crystal; symmetry; case; functional; remark; result; observed
rutile zinc fluoride; -; -; LAK; -; volume 12 Å^3/atom; volume = 11.56 Å³/atom (293 K, diffraction)
c-boron arsenide; -; -; HSEsol; -; formation energy -0.1 eV atom⁻¹; -
orthorhombic yttrium orthoferrite; Pnma, #62; -; LAK; -; calculated band-gap energy 2.1 eV; band gap = 2.6 eV
spinel mercury chromium selenide; -; -; SCAN; -; magnetization M 0.9 μ_B/atom; saturation moment per atom = 0.806 μB (spinel)
KClO4; Pnma; -; revPBE; -; electronic part of the relative permittivity (ε_el) 2.01; -
half-Heusler TiNiSn; F-43m; -; HSE06+D3; -; calculated lowest direct bandgap 1.62 eV; -
thallium bismuth telluride (TlBiTe2); R-3m, #166; -; MS2; -; formation energy -0.3 eV atom⁻¹; -
scheelite-type calcium molybdate; I4_1/a, #88; -; PBE0; -; "stiffness matrix element C33 122 GPa; stiffness matrix element C44 34.2 GPa; stiffness matrix element C66 42.6 GPa"; C33 = 126 GPa (single crystal, 293 K), C44 = 36.9 GPa (tetragonal 4/m, single crystal), C66 = 45.1 GPa (single crystal)
Ba3NiSb2O9; P63mc; -; PBE+U; of the electrons alone, at long wavelengths; "optical index n 2.20; birefringence 0.0541"; -
LaOs4Sb12; Im-3, #204; -; optB86b-vdW; -; cell parameter a 9.377 Å; a = 9.303 Å (filled skutterudite)
IrSn2; Fm-3m, #225; r2SCAN-optimized structure; RPA; -; binding energy per atom relative to free atoms 4.96 eV atom⁻¹; -
thallium(I) telluride (Tl2Te); C2/c, #15; -; HSE; -; calculated lowest direct bandgap 0.99 eV; -
Cd3As2; I41/acd; -; AM05; -; formation energy -0.1 eV atom⁻¹; formation enthalpy = -41.84 kJ/mol (tetragonal, 298 K)
wurtzite ZnS; P63mc; -; OFR2; -; "cell parameter a 3.787 Å; length of lattice vector c 6.214 Å"; a = 3.822, c = 6.26 Å (wurtzite, 300 K)
Be2C; Fm-3m; -; revPBE+D3; -; "G (polycrystalline average) 267 GPa; orientation-averaged Young's modulus 571 GPa; orientation-averaged Poisson's ratio 0.0676; stiffness matrix element C11 622 GPa; stiffness matrix element C12 19.3 GPa; stiffness matrix element C13 19.3 GPa"; Young's modulus = 314.4 GPa (CaF2 type), Poisson's ratio = 0.1 (ceramic, 298 K, hot pressed, 92% dense, 90-96% pure)
rutile GeO2; P42/mnm; -; HSE06+D3; -; calculated lowest direct bandgap 4.04 eV; band gap = 4.68 eV (rutile, 10 K, optical absorption)